Calculated properties

MnS$_2$ (001) surface (Pa$\bar{3}$, no. 205), t$_{film}$ = 5.5 Å by DFT-PBE -> max. atomic spin moment m$_s$ 2.903 μ_B
EuO (Fm-3m) by hybrid DFT (HSE06) -> max. atomic spin moment m$_s$ 6.752 μ_B; vs experiment: ordered moment 6.9 μB (rock salt, for Eu)
BaH$_2$ (Pnma, no. 62), Sc atom occupying a Ba lattice site (Sc$_\text{Ba}$), 1 out of 8 by DFT-PBEsol -> max. atomic spin moment m$_s$ 0.086 μ_B
Ba$_2$RuNbO$_6$ (P4/mmm, no. 123) by hybrid DFT (HSE06) -> max. atomic spin moment m$_s$ 0.817 μ_B
MnCoF$_4$ (Cmmm, no. 65) by DFT (r2SCAN) (remark: not the ground state) -> max. atomic spin moment m$_s$ 4.241 μ_B
rhombohedral CrCl$_3$ by DFT (r2SCAN) -> max. atomic spin moment m$_s$ 2.958 μ_B; vs experiment: ordered moment 2.86 μB (single crystal, for Cr, 5.5 K, single-crystal neutron diffraction)
FeVO3 (R3c) by HSE03 -> max. atomic spin moment m$_s$ 4.236 μ_B
NaCoOTe (R3m), (11-20) surface, 9.8 Å film by DFT-PBEsol (remark: doubtful: the cells may differ in a second way, such as a distortion that only some of them made, so their differences needn't come from the stated change) -> max. atomic spin moment m$_s$ 1.967 μ_B
Ti$_5$SiN$_8$ (I$\bar{4}$, no. 82), neutral Ti vacancy (V$_\text{Ti}$) (site 1 of 2), cell size N$_{atoms}$ = 28 by DFT (r2SCAN) -> max. atomic spin moment m$_s$ 0.471 μ_B
ordered CrI$_{0.5}$Br$_{2.5}$, two-dimensional crystal by DFT (r2SCAN) -> max. atomic spin moment m$_s$ 2.826 μ_B
B2 SiCo by DFT (r2SCAN) -> max. atomic spin moment m$_s$ 0.992 μ_B
MnZn4Se5 (R3m), (11-20) surface, 6.1 Å film by DFT (r2SCAN) -> max. atomic spin moment m$_s$ 4.328 μ_B